compound; symmetry; lab value; theory; result
Mo2N (dimolybdenum nitride); No. 141; formation enthalpy = -69.61 kJ/mol (powder, 298 K, combustion calorimetry); r2SCAN; ΔHf -0.32 eV per atom
Ca3AlAs3; Pnma; -; HSE06; "calculated smallest valence-to-conduction band separation at the same k-point 1.35 eV; calculated band gap with SOC 1.26 eV"
In7TiV8O32; C2/m; -; HSE06; ΔHf -2.20 eV per atom
VTeSe; P3m1; -; r²SCAN+rVV10; cell volume per atom 23.4 Å³ per atom
LiFeSnO4; No. 74; -; HSE06; calculated band gap 3.03 eV
Ca5SeS4; No. 139; -; HSE06; calculated smallest valence-to-conduction band separation at the same k-point 3.31 eV
MnP-type palladium monosilicide; No. 62; -; LDA; bulk modulus B 181 GPa
Cr3Au5(110) surface; No. 65; -; r²SCAN+rVV10; work function φ 4.73 eV
Pr2NdSi2; No. 127; -; r2SCAN; cell volume per atom 27.0 Å³ per atom
Cu2MnTe3; Pmmn; -; r2SCAN; "largest atom-resolved magnetic moment 3.86 μ_B; magnetisation μ0M 0.27 T; absolute spin polarisation at the Fermi level 63 %; energy change from FM to the most stable non-FM ordering 29 meV per magnetic atom"
Zr5Ga3(321) surface; No. 140; -; r2SCAN; work function φ 3.85 eV
Ca7AgNb8F48; No. 2; -; r2SCAN; "density 2.82 g/cm^3; energy relative to the most stable decomposition products 51 meV/atom; energy of cohesion 5.26 eV per atom; total DOS at the Fermi energy 0.33 per eV per atom"